TiTaSi2 (space group Immm) by LDA => density of states within about 0.2 eV of the Fermi level 0.485 states/eV per atom, mean Fermi velocity 5.407 10⁵ m/s
Ni2OSBr2 (space group Pmm2), at 4.5 GPa by rev-vdW-DF2 => density of states within about 0.2 eV of the Fermi level 0.487 states/eV per atom, spin polarisation near the Fermi level 18.90 %, largest spin moment on one atom 0.344 μB
Ba2CuWO6 (space group Fm-3m), +1.2% shear strain between [110] and [001] by PBEsol => density of states within about 0.2 eV of the Fermi level 0.211 states/eV per atom, spin polarisation near the Fermi level -86.54 %, largest spin moment on one atom 0.612 μB, energy relative to the unstrained cell 0.477 meV/atom, shear stress 0.971 GPa
PtCo2Ni (space group P3m1), -0.8% uniaxial strain along [1-100] by PBE => density of states within about 0.2 eV of the Fermi level 0.853 states/eV per atom, mean Fermi velocity 3.638 10⁵ m/s, spin polarisation near the Fermi level -59.76 %, largest spin moment on one atom 1.814 μB
CuSe (space group P4/nmm) by PBE+D3(BJ)+SOC => density of states within about 0.2 eV of the Fermi level 0.681 states/eV per atom, mean Fermi velocity 4.628 10⁵ m/s
MoAg (space group Cmmm), +1.5% uniaxial strain along [100] by revTPSS => density of states within about 0.2 eV of the Fermi level 0.684 states/eV per atom, mean Fermi velocity 5.670 10⁵ m/s
HfMoN2 (space group P-6m2), +2.25% shear strain between [11-20] and [0001] by r2SCAN => density of states within about 0.2 eV of the Fermi level 0.245 states/eV per atom, mean Fermi velocity 2.384 10⁵ m/s
α-Ti (space group P63/mmc), -2.4% biaxial strain in the (0001) plane, other dimensions held by vdW-DF-C09 => density of states within about 0.2 eV of the Fermi level 1.006 states/eV per atom, mean Fermi velocity 2.863 10⁵ m/s, energy relative to the unstrained cell 18.32 meV/atom, mean in-plane stress, positive in tension -7.554 GPa
HfSnS4 (space group Cmmm), at 1.5 GPa by PBEsol => density of states within about 0.2 eV of the Fermi level 0.102 states/eV per atom
MoCo2 (space group Fd-3m), on the lattice of NbCo2 by PBEsol => density of states within about 0.2 eV of the Fermi level 1.624 states/eV per atom, spin polarisation near the Fermi level -31.37 %, largest spin moment on one atom 0.778 μB
Ni3Hg2Ga (space group P4/mmm), +1.5% uniaxial strain along [110] by SCAN => density of states within about 0.2 eV of the Fermi level 0.558 states/eV per atom
Re2CoGa (space group Fm-3m), on the lattice of Fe2CoGa by r2SCAN => density of states within about 0.2 eV of the Fermi level 1.032 states/eV per atom, mean Fermi velocity 2.887 10⁵ m/s, spin polarisation near the Fermi level -54.09 %, largest spin moment on one atom 0.980 μB
Ba2TiVS6 (space group P-3m1) by PW91 (remark: doubtful) => density of states within about 0.2 eV of the Fermi level 0.302 states/eV per atom
Sc2Ag5Al (space group R-3m), -3% uniaxial strain along [11-20] by PBE => density of states within about 0.2 eV of the Fermi level 0.608 states/eV per atom, energy relative to the unstrained cell 1.912 meV/atom, uniaxial stress, positive in tension -0.736 GPa
Ta2NbSi6 (space group C222), +2.25% shear strain between [100] and [001] by PBE => density of states within about 0.2 eV of the Fermi level 0.374 states/eV per atom, energy relative to the unstrained cell 3.238 meV/atom, shear stress 3.087 GPa
HfNiGeSi (space group Pm), +1.2% biaxial strain in the (001) plane by PBEsol => density of states within about 0.2 eV of the Fermi level 0.531 states/eV per atom, mean in-plane stress, positive in tension 1.964 GPa
Y4Pd4AlBi (space group P4/m), +3% uniaxial strain along [100] by PBE => density of states within about 0.2 eV of the Fermi level 0.601 states/eV per atom, uniaxial stress, positive in tension 2.047 GPa
ZrTe2, freestanding sheet, +0.5% uniaxial strain along a shortest lattice vector by PBEsol => density of states within about 0.2 eV of the Fermi level 0.337 states/eV per atom, energy relative to the unstrained cell 0.128 meV/atom, uniaxial stress, positive in tension 0.243 N/m
GaAlNSb (space group P3m1) by r2SCAN+rVV10 => density of states within about 0.2 eV of the Fermi level 0.323 states/eV per atom
CsCl-type ErCd by PBEsol => density of states within about 0.2 eV of the Fermi level 8.294 states/eV per atom, mean Fermi velocity 0.490 10⁵ m/s, spin polarisation near the Fermi level -92.69 %, largest spin moment on one atom 2.385 μB
1T-TaS2 by PBE+D3(BJ) => density of states within about 0.2 eV of the Fermi level 0.465 states/eV per atom, mean Fermi velocity 5.598 10⁵ m/s, Drude plasma energy (mean over directions) 4.845 eV, Drude plasma energy (in the basal plane) 5.661 eV, Drude plasma energy (along c) 2.520 eV, resistivity times mean free path, ρλ (mean over directions) 12.69 10⁻¹⁶ Ω m² [experimental value: TaS2 (P63/mmc): plasma energy 2.98 eV (single crystal, in the basal plane, in-plane reflectivity)]
FeCoPt2B2 (space group Fmm2) by revTPSS => density of states within about 0.2 eV of the Fermi level 0.628 states/eV per atom, spin polarisation near the Fermi level -38.44 %, largest spin moment on one atom 2.390 μB
Sr2RuSnO6 (space group I4/m) by PBE => density of states within about 0.2 eV of the Fermi level 0.483 states/eV per atom, spin polarisation near the Fermi level -99.82 %, largest spin moment on one atom 1.346 μB
PdAuSn8 (space group C222), +1.5% biaxial strain in the (001) plane, other dimensions held by WC (remark: doubtful) => density of states within about 0.2 eV of the Fermi level 0.423 states/eV per atom
TaNbAl6 (space group C2/m) by PBEsol => density of states within about 0.2 eV of the Fermi level 0.139 states/eV per atom
TaSnPtS6 (space group P3m1), at 1 GPa by PBEsol => density of states within about 0.2 eV of the Fermi level 0.232 states/eV per atom
AuTlSe2 (space group I-4m2), on the lattice of AgTlSe2 by r2SCAN => density of states within about 0.2 eV of the Fermi level 0.641 states/eV per atom, mean Fermi velocity 4.511 10⁵ m/s
Cr2AlNbSe6 (space group R3), -0.75% biaxial strain in the (0001) plane by r2SCAN => density of states within about 0.2 eV of the Fermi level 0.245 states/eV per atom, spin polarisation near the Fermi level -96.89 %, largest spin moment on one atom 2.887 μB
bcc Fe (space group Im-3m) by PBE => density of states within about 0.2 eV of the Fermi level 0.961 states/eV per atom, mean Fermi velocity 3.972 10⁵ m/s, spin polarisation near the Fermi level 47.89 %, largest spin moment on one atom 2.204 μB [experimental value: ordered moment 2.18 μB (for Fe, net of 3d and 4s parts, neutron diffraction)]
Fe4Co3Ni (space group Cmmm) by PBEsol => density of states within about 0.2 eV of the Fermi level 1.015 states/eV per atom, spin polarisation near the Fermi level -69.29 %, largest spin moment on one atom 2.749 μB
Pb2HgS2Te (space group I4mm) by PBE => density of states within about 0.2 eV of the Fermi level 0.328 states/eV per atom
HfSi4C3Ge2 (space group I-4m2), -3% uniaxial strain along [001], other dimensions held by TPSS => density of states within about 0.2 eV of the Fermi level 0.274 states/eV per atom